Computed values

According to DFT (r2SCAN), NaCaY(SO4)3 (R3c) has a cell volume per atom of 15.4 Å^3/atom. According to DFT (r2SCAN), Pd7InBi2P2 (I4/mmm) has a cell volume per atom of 19.1 Å^3/atom. At the DFT (r2SCAN) level, Cs2 O12 Pa1 W3 (R-3m, no. 166) shows a cell volume per atom of 16.5 Å^3/atom. According to r2SCAN+rVV10, CH6MnN10 (P21/c, no. 14) has a cell volume per atom of 10.4 Å^3/atom. Measurements on CH6MnN10 (P21/c) find a volume of 11.12 Å³/atom (230 K, diffraction). According to DFT (r2SCAN), Al1 Ir1 Sc1 (Pnma, no. 62) has a cell volume per atom of 17.1 Å^3/atom. According to r2SCAN+rVV10, Br1 Cl1 In1 Tl1 (R3m, no. 160) has a cell volume per atom of 33.2 Å^3/atom. According to r2SCAN+rVV10, BaAg2SiTe3Se (P1) has a cell volume per atom of 30.0 Å^3/atom. At the r2SCAN+rVV10 level, C14H16O (P-1, no. 2) shows a cell volume per atom of 8.2 Å^3/atom.